1. body-centered cubic V, uniaxial strain ε = +1.5% along [111]: r2SCAN meta-GGA volume 13.3 Å³ per atom; vs expt.: unstrained V (Im-3m): volume = 13.89 Å³/atom (diffraction)
2. orthorhombic InLiSSe in I2_12_12_1: DFT (PBEsol) volume 24.0 Å³ per atom
3. trigonal TiSiC2 in P3m1, at 6 gigapascals: PET-OMAD-S (machine-learned potential) volume 11.2 Å³ per atom
4. cubic Sn3P4 in P-43m: r2SCAN meta-GGA volume 25.2 Å³ per atom
5. hexagonal GaCuSr in P6_3/mmc: HSE03 volume 24.7 Å³ per atom
6. SrPdSn2Si in I4mm: r²SCAN+rVV10 volume 23.2 Å³ per atom
7. Ti2As2TeSe in Imm2: HSE06 hybrid DFT volume 18.7 Å³ per atom
8. orthorhombic ZnPb3STeSe2 in Amm2: DFT-LDA (remark: doubtful: it relaxed to a cell whose proportions differ from the given one's by over 8%) volume 26.7 Å³ per atom
9. orthorhombic Bi2OS2 in Ibam: r2SCAN meta-GGA volume 22.2 Å³ per atom
10. triclinic ordered WSe0.75S0.75Te0.5 in P1: rVV10 (remark: doubtful: it relaxed to a cell whose proportions differ from the given one's by over 8%) volume 21.6 Å³ per atom
11. trigonal Mg5CaAs4 in P-3m1: PET-OMAD-S (machine-learned potential) volume 21.9 Å³ per atom
12. monoclinic SnPbZnMgS4 in P2/m, uniaxial strain ε = -1.2% along [010]: r²SCAN+rVV10 volume 20.8 Å³ per atom
13. tetragonal Zn2AuMgSe4 in I-42m, (001) biaxial strain, ε = +1.2%: r²SCAN+SOC volume 24.4 Å³ per atom
14. CdPb3Se2STe in Cm: vdW-DF3-opt1 volume 29.9 Å³ per atom
15. trigonal Ba2SH2 in P-3m1, at 3 gigapascals: r²SCAN+D3(BJ) volume 23.8 Å³ per atom
16. B3N2As in R32: rev-vdW-DF2 volume 13.3 Å³ per atom
17. monoclinic ZnCu2SiS3Te in Cm: DFT (PBEsol) volume 19.4 Å³ per atom
18. Zn4SSe2Te in I-42m: Stillinger-Weber (force field) volume 23.5 Å³ per atom
19. orthorhombic ordered In0.75Al0.25As0.75Sb0.25 in Pmm2: r2SCAN meta-GGA volume 28.4 Å³ per atom
20. tetragonal GaMg2AgO4 in I-42m: SOGGA volume 12.5 Å³ per atom
21. tetragonal Al2Ca3O6 in I4/mmm: vdW-DF2 volume 12.2 Å³ per atom; vs expt.: Al2Ca3O6 (Pm-3m): volume = 13.43 Å³/atom (diffraction)
22. monoclinic GaCsSe2 in C2/c: r²SCAN+D4 volume 34.0 Å³ per atom
23. hexagonal CsKS in P6_3/mmc: DFT-LDA volume 30.9 Å³ per atom
24. rhombohedral SnCu2Br6 in R-3: vdW-DF2 volume 31.1 Å³ per atom
25. Ag2CuSiTe4 in I-42m, +2% uniaxial strain along [001]: PET-OMAD-S (machine-learned potential) volume 28.0 Å³ per atom
26. tetragonal SnMnIn2S4 in I-42m: r²SCAN+rVV10 volume 24.1 Å³ per atom
27. HfPtO4 in I41md: SG4 volume 11.7 Å³ per atom
28. tetragonal RhIrW2 in I4/mmm: MACE-MPA-0 (machine-learned potential) volume 15.0 Å³ per atom
29. trigonal Ag2LaBaSb2 in P-3m1: DFT (PBEsol) volume 28.1 Å³ per atom
30. ScAgZnAl in F-43m: DFT-LDA volume 16.0 Å³ per atom
31. trigonal Bi2CaO6 in P-31m: HSE06 hybrid DFT volume 14.7 Å³ per atom
32. löllingite (FeAs2), at 8 gigapascals: TM volume 14.0 Å³ per atom; vs expt.: FeAs2 (Pnnm) at ambient pressure: volume = 15.19 Å³/atom (diffraction)